DFT results

According to EAM (force field), Fe<sub>2</sub>Co<sub>3</sub>Ni<sub>3</sub> (R-3m, no. 166) has a shear modulus (Hill average) of 36.92 GPa, a Young's modulus (Hill average) of 102.5 GPa, an elastic constant C11 of 267.6 GPa, an elastic constant C12 of 112.9 GPa, an elastic constant C13 of 75.38 GPa and an elastic constant C33 of 308.0 GPa.
At the MACE-MPA-0 (machine-learned potential) level, CsSnI<sub>2</sub>Br (Imma, no. 74) (chemically ordered, C2/m) shows a shear modulus (Hill average) of 8.06 GPa, a Young's modulus (Hill average) of 21.02 GPa, a highest zone-centre vibration of the computed cell of 136.3 cm⁻¹, an energy relative to the P4/mmm order of 3.815 meV/atom, a Poisson's ratio (Hill average) of 0.305 and a longitudinal speed of sound in a polycrystal of 2.622 km/s.
According to PET-MAD-S 1.6 (machine-learned potential), LaH<sub>2</sub>F (P4/mmm, no. 123) has a shear modulus (Hill average) of 18.54 GPa, a Young's modulus (Hill average) of 48.69 GPa, an elastic constant C11 of 110.2 GPa, an elastic constant C12 of 5.46 GPa, an elastic constant C13 of -9.26 GPa and an elastic constant C33 of 209.1 GPa.
At the CHGNet 0.3.0 (machine-learned potential) level, CuAu-ordered GaAlAs2 (P-4m2) shows a shear modulus (Hill average) of 10.37 GPa, a Young's modulus (Hill average) of 29.16 GPa, an elastic constant C11 of 63.94 GPa, an elastic constant C12 of 47.08 GPa, an elastic constant C13 of 46.70 GPa and an elastic constant C33 of 59.29 GPa.
According to MACE-MPA-0 (machine-learned potential), VMnB4 (Pmmm) has a shear modulus (Hill average) of 196.1 GPa and a Young's modulus (Hill average) of 466.8 GPa.
At the DFT-PBEsol level, zinc-blende SiGe shows a shear modulus (Hill average) of 56.30 GPa, a Young's modulus (Hill average) of 137.3 GPa and an energy relative to the P3m1 structure of -1.19 meV/atom.
At the MACE-MPA-0 (machine-learned potential) level, V<sub>2</sub>WTi<sub>2</sub>C<sub>5</sub> (R-3m, no. 166) shows a shear modulus (Hill average) of 185.9 GPa, a Young's modulus (Hill average) of 467.9 GPa, an elastic constant C11 of 576.3 GPa, an elastic constant C12 of 192.2 GPa, an elastic constant C13 of 225.8 GPa and an elastic constant C33 of 473.2 GPa.
At the MACE-MPA-0 (machine-learned potential) level, Hf<sub>2</sub>MoN<sub>3</sub> (I4/mmm, no. 139) shows a shear modulus (Hill average) of 110.5 GPa, a Young's modulus (Hill average) of 296.2 GPa, an elastic constant C11 of 468.7 GPa, an elastic constant C12 of 265.8 GPa, an elastic constant C13 of 192.5 GPa and an elastic constant C33 of 538.3 GPa.
At the optB88-vdW level, GeSSe (P3m1, no. 156) shows a shear modulus (Hill average) of 18.44 GPa, a Young's modulus (Hill average) of 47.41 GPa, an elastic constant C11 of 113.7 GPa, an elastic constant C12 of 40.74 GPa, an elastic constant C13 of 18.37 GPa and an elastic constant C33 of 29.82 GPa.
At the SevenNet-0 (machine-learned potential) level, TiTaNi<sub>2</sub>Al<sub>4</sub> (Pmm2, no. 25) (remark: doubtful: it relaxed to a cell whose proportions differ from the given one's by over 8%) shows a shear modulus (Hill average) of 29.22 GPa and a Young's modulus (Hill average) of 81.85 GPa.
According to PET-OMat-S (machine-learned potential), Sm<sub>2</sub>AuAgSb<sub>4</sub> (P-4m2, no. 115) (remark: not the ground state) has a shear modulus (Hill average) of 30.30 GPa, a Young's modulus (Hill average) of 78.89 GPa, an elastic constant C11 of 110.8 GPa, an elastic constant C12 of 55.34 GPa, an elastic constant C13 of 49.87 GPa and an elastic constant C33 of 77.32 GPa.
According to PET-OMAD-S (machine-learned potential), W<sub>2</sub>ReO<sub>9</sub> (P-3m1, no. 164) has a shear modulus (Hill average) of 124.3 GPa, a Young's modulus (Hill average) of 317.5 GPa, an elastic constant C11 of 398.0 GPa, an elastic constant C12 of 120.2 GPa, an elastic constant C13 of 193.7 GPa and an elastic constant C33 of 325.9 GPa.
According to MACE-MPA-0 (machine-learned potential), VGeSi (P4mm, no. 99) has a shear modulus (Hill average) of 96.99 GPa, a Young's modulus (Hill average) of 238.0 GPa, an elastic constant C11 of 227.3 GPa, an elastic constant C12 of 107.4 GPa, an elastic constant C13 of 84.89 GPa and an elastic constant C33 of 304.8 GPa.
According to MACE-MPA-0 (machine-learned potential), Ba2HfRuO6 (Fm-3m) has a shear modulus (Hill average) of 84.91 GPa, a Young's modulus (Hill average) of 217.8 GPa, an elastic constant C11 of 290.3 GPa, an elastic constant C12 of 105.0 GPa, an elastic constant C44 of 80.11 GPa and a Poisson's ratio (Hill average) of 0.282.
At the DFT-PBE level, MgZnSe<sub>2</sub> (R3m, no. 160) shows a shear modulus (Hill average) of 19.30 GPa, a Young's modulus (Hill average) of 51.00 GPa, an elastic constant C11 of 77.73 GPa, an elastic constant C12 of 33.91 GPa and an elastic constant C13 of 29.69 GPa.
According to MACE-MPA-0 (machine-learned potential), InO7ScSiTi (P1) has a shear modulus (Hill average) of 51.99 GPa, a Young's modulus (Hill average) of 137.7 GPa, a Poisson's ratio (Hill average) of 0.324, a longitudinal speed of sound in a polycrystal of 7.037 km/s, a transverse speed of sound in a polycrystal of 3.588 km/s and an elastic Debye temperature of 509.1 K.
At the DFT-PBEsol level, MgBe<sub>4</sub>SSe<sub>4</sub> (Imm2, no. 44) shows a shear modulus (Hill average) of 39.85 GPa, a Young's modulus (Hill average) of 101.4 GPa, a Poisson's ratio (Hill average) of 0.273, a longitudinal speed of sound in a polycrystal of 5.805 km/s and a transverse speed of sound in a polycrystal of 3.244 km/s.
At the MACE-MPA-0 (machine-learned potential) level, Cs4InVP4 (I222) shows a shear modulus (Hill average) of 6.76 GPa, a Young's modulus (Hill average) of 18.43 GPa, a Poisson's ratio (Hill average) of 0.363, a longitudinal speed of sound in a polycrystal of 2.848 km/s, a transverse speed of sound in a polycrystal of 1.320 km/s and an elastic Debye temperature of 135.1 K.
At the DFT-r2SCAN level, MgZr<sub>2</sub>N<sub>3</sub>Cl (P4/mmm, no. 123) shows a shear modulus (Hill average) of 75.28 GPa, a Young's modulus (Hill average) of 196.1 GPa, an elastic constant C11 of 391.6 GPa, an elastic constant C12 of 68.92 GPa, an elastic constant C13 of 47.89 GPa and an elastic constant C33 of 379.6 GPa.
At the PET-OMat-S (machine-learned potential) level, LiNi<sub>2</sub>Sn (Fm-3m, no. 225) shows a shear modulus (Hill average) of 22.33 GPa, a Young's modulus (Hill average) of 62.77 GPa, an elastic constant C11 of 112.2 GPa, an elastic constant C12 of 110.2 GPa, an elastic constant C44 of 69.60 GPa and a Poisson's ratio (Hill average) of 0.406.
According to DFT (LDA), BAl<sub>3</sub>Sb<sub>4</sub> (P-4m2, no. 115) has a shear modulus (Hill average) of 34.03 GPa, a Young's modulus (Hill average) of 86.80 GPa, an elastic constant C11 of 113.5 GPa, an elastic constant C12 of 28.20 GPa and an elastic constant C13 of 47.46 GPa.
Measurements on HgTe (F-43m) find a shear modulus of 14.7 GPa, a Young's modulus of 39.4 GPa (290 K, Hill average from single-crystal stiffnesses), a C11 of 53.86 GPa (single crystal, 290 K, ultrasonic), a C12 of 38.1 GPa (zincblende, 290 K), a C44 of 20.4 GPa (single crystal, 290 K) and a Poisson's ratio of 0.35 (290 K, Hill average from single-crystal stiffnesses). According to DFT-PBE, zinc-blende HgTe has a shear modulus (Hill average) of 13.04 GPa, a Young's modulus (Hill average) of 34.73 GPa, an elastic constant C11 of 44.35 GPa, an elastic constant C12 of 29.61 GPa, an elastic constant C44 of 19.09 GPa and a Poisson's ratio (Hill average) of 0.332.
According to MACE-MPA-0 (machine-learned potential), K<sub>2</sub>TaVO<sub>6</sub> (Amm2, no. 38) has a shear modulus (Hill average) of 48.29 GPa, a Young's modulus (Hill average) of 122.5 GPa, a Poisson's ratio (Hill average) of 0.268, a longitudinal speed of sound in a polycrystal of 5.403 km/s, a transverse speed of sound in a polycrystal of 3.041 km/s and an elastic Debye temperature of 429.3 K.
According to MACE-MPA-0 (machine-learned potential), MgHgO<sub>2</sub> (Amm2, no. 38) has a shear modulus (Hill average) of 32.51 GPa and a Young's modulus (Hill average) of 86.74 GPa.
At the MACE-MPA-0+D3(BJ) (machine-learned potential) level, Cd4ZnSe4Te (R3m) shows a shear modulus (Hill average) of 12.29 GPa, a Young's modulus (Hill average) of 33.78 GPa, an elastic constant C11 of 64.67 GPa, an elastic constant C12 of 35.30 GPa, an elastic constant C13 of 31.73 GPa and an elastic constant C33 of 75.91 GPa.
Experimentally, BP (F-43m) has a shear modulus of 136 GPa, a Young's modulus of 324 GPa, a Poisson's ratio of 0.19 and a Knoop hardness of 3600 kgf/mm². At the r²SCAN+rVV10 level, zinc-blende BP (F-43m) shows a shear modulus (Hill average) of 174.2 GPa, a Young's modulus (Hill average) of 390.5 GPa, an energy relative to the P63/mmc structure of -422.2 meV/atom, a Poisson's ratio (Hill average) of 0.120 and a Vickers hardness (empirical estimate) of 26.31 GPa.
According to MACE-MPA-0 (machine-learned potential), Ba4MoWCr2O12 (I4/mmm) (remark: not the ground state) has a shear modulus (Hill average) of 73.89 GPa, a Young's modulus (Hill average) of 187.4 GPa, an elastic constant C11 of 238.2 GPa, an elastic constant C12 of 79.68 GPa, an elastic constant C13 of 89.60 GPa and an elastic constant C33 of 218.2 GPa.
According to MACE-MPA-0+D3(BJ) (machine-learned potential), Al<sub>2</sub>SeS (R3m, no. 160) has a shear modulus (Hill average) of 21.85 GPa, a Young's modulus (Hill average) of 54.65 GPa, an elastic constant C11 of 100.3 GPa, an elastic constant C12 of 32.31 GPa, an elastic constant C13 of 13.51 GPa and an elastic constant C33 of 43.67 GPa.
At the PET-OMat-S (machine-learned potential) level, CuTi<sub>4</sub>AlSe<sub>8</sub> (F-43m, no. 216) shows a shear modulus (Hill average) of 30.78 GPa, a Young's modulus (Hill average) of 80.79 GPa, an elastic constant C11 of 106.1 GPa, an elastic constant C12 of 54.52 GPa and an elastic constant C44 of 34.66 GPa.
At the PET-OMat-S (machine-learned potential) level, TiWNbC<sub>2</sub> (R3m, no. 160) shows a shear modulus (Hill average) of 128.1 GPa, a Young's modulus (Hill average) of 324.4 GPa, an elastic constant C11 of 426.6 GPa, an elastic constant C12 of 112.6 GPa, an elastic constant C13 of 150.7 GPa and an elastic constant C33 of 401.5 GPa.
At the DFT-r2SCAN level, Sr<sub>2</sub>Si (Fm-3m, no. 225) (cell parameters taken from Ca<sub>2</sub>Si) shows a shear modulus (Hill average) of 20.37 GPa, a Young's modulus (Hill average) of 54.91 GPa, an elastic constant C11 of 96.17 GPa, an elastic constant C12 of 42.02 GPa and an elastic constant C44 of 16.82 GPa.
According to MACE-MPA-0 (machine-learned potential), MoAs (I4<sub>1</sub>md, no. 109) (cell parameters taken from NbAs) has a shear modulus (Hill average) of 58.37 GPa, a Young's modulus (Hill average) of 141.0 GPa, an elastic constant C11 of 161.1 GPa, an elastic constant C12 of 68.41 GPa, an elastic constant C13 of 34.52 GPa and an elastic constant C33 of 135.4 GPa.